Task: estimate the HISS result for LaYS2 (R-3m).
Answer: average volume per atom 22.9 A^3/atom

Q: What does vdW-DF give for SrLaCo (Cmcm)?
A: The average volume per atom is 32.4 A^3/atom.

Q: What does HISS give for TiAgAl (P63/mmc)?
A: The average volume per atom is 16.5 A^3/atom.

Task: estimate the SCAN result for Ta3Ga (Pm-3n).
Answer: average volume per atom 16.8 A^3/atom

Q: What does HSE06 give for ordered AuTe0.5Se0.5 (Cmc21) (remark: doubtful: it relaxed to a cell whose proportions differ from the given one's by over 8%)?
A: The average volume per atom is 26.0 A^3/atom.

Q: What does r2SCAN give for Cd2Sn2P3Sb (C2) (+1.5% biaxial strain in the (010) plane)?
A: The average volume per atom is 28.0 A^3/atom.

Q: What does HSE06 give for YSeF (P-6m2)?
A: The average volume per atom is 18.1 A^3/atom.
In the lab, YSeF (Pnma) shows a volume of 21.28 Å³/atom (diffraction).

Task: estimate the LDA result for ordered HfGa0.5Al0.5 (Fm-3m).
Answer: average volume per atom 17.7 A^3/atom

Task: estimate the PBEsol result for Cd2B (P-3m1).
Answer: average volume per atom 15.8 A^3/atom

Q: What does OFR2 give for CdIn2GeSbAs3 (Cm)?
A: The average volume per atom is 28.0 A^3/atom.

Q: What does LDA give for Rb2Na2MgZn3As4 (Fmm2) (under an applied pressure of 1.5 GPa)?
A: The average volume per atom is 22.4 A^3/atom.

Task: estimate the HSE06 result for HfNiCuSi2 (I-4m2).
Answer: average volume per atom 13.7 A^3/atom

Q: What does optB88-vdW give for Y2H2SeS3 (Pm) (+0.75% uniaxial deformation along [010])?
A: The average volume per atom is 21.8 A^3/atom.

Q: What does PBEsol give for Y6C2NO3 (C2/m)?
A: The average volume per atom is 14.5 A^3/atom.

Task: estimate the PET-OMat-S (machine-learned potential) result for Mg2LaYZn4In2 (C222).
Answer: average volume per atom 22.1 A^3/atom

Q: What does LDA give for Zn2Si2P2SbAs (C2)?
A: The average volume per atom is 20.8 A^3/atom.